Simulation summary

AlB2-type NbB2 (P6/mmm), -1.2% biaxial strain in the (0001) plane by optB88-vdW → lowest optical phonon at the zone centre (negative if imaginary) 402.4 cm⁻¹
TiMoVN3 (Imm2), at 3 GPa by SCAN → density of states within about 0.2 eV of the Fermi level 0.604 states/eV per atom
hexagonal MoHfN2 (P-6, No. 174) by GGA-PBEsol → volume 11.3 Å³ per atom
tetragonal vanadium dioxide (I4/m, No. 87) by LDA+U → density of states within about 0.4 eV of the Fermi level 0.365 states/eV per atom, spin polarisation near the Fermi level 100 %, largest spin moment on one atom 1.114 μB
monoclinic Al5BN3P3 (Cm, No. 8), at 12 GPa by r²SCAN → volume 12.0 Å³ per atom
Ca2NF (R-3m) by PET-MAD-S 1.6 (machine-learned potential) → volume 15.5 Å³ per atom
rock salt scandium nitride, +1.6% biaxial strain in the (001) plane by PET-MAD-S 1.6 (machine-learned potential) → energy relative to the unstrained cell 7.792 meV/atom, mean in-plane stress, positive in tension 6.723 GPa
trigonal AlGa2As3 (P3m1, No. 156) by GGA-PBE → transverse speed of sound in a polycrystal 2.973 km/s, elastic Debye temperature 341.6 K
orthorhombic Sn4Pt (Ccce, No. 68) by GGA-PBEsol → density 9.475 g/cm³, mean distance to the nearest neighbour 2.791 Å, lattice constant a 6.429 Å, lattice constant b 11.43 Å, lattice constant c 6.390 Å, mean distance from the Pt site to its 8 nearest neighbours 2.791 Å [experimental value: a = 6.404, b = 11.309, c = 6.365 Å (single crystal, 100 K, single-crystal X-ray diffraction, on the paper's own axes)]
monoclinic NiPS4 (C2/m, No. 12) by HSE → calculated band gap 0.00 eV
tetragonal Ca4PSbO (I4mm, No. 107) by GGA-PBE → mean electron mass 0.25 electron masses
Zr2TiC (P63/mmc), -1.6% biaxial strain in the (0001) plane by GGA-PBEsol → strain normal to the (0001) plane 1.143 %
tetragonal CoBe12 (I4/mmm, No. 139) by PET-OMat-S (machine-learned potential) → shear modulus (Hill average) 106.0 GPa, Young's modulus (Hill average) 246.7 GPa, elastic constant C11 306.3 GPa, elastic constant C12 33.91 GPa, elastic constant C13 32.00 GPa, elastic constant C33 292.3 GPa
w-aluminum nitride, -0.75% biaxial strain in the (0001) plane by SevenNet-l3i5 (machine-learned potential) → energy relative to the unstrained cell 1.679 meV/atom, mean in-plane stress, positive in tension -3.419 GPa
orthorhombic AlGaInAs3 (Fdd2, No. 43) by PBE+D3(BJ) → mean electron mass 0.05 electron masses
tetragonal SnHfSr2O6 (P4/mmm, No. 123) by RPBE → calculated band gap 2.27 eV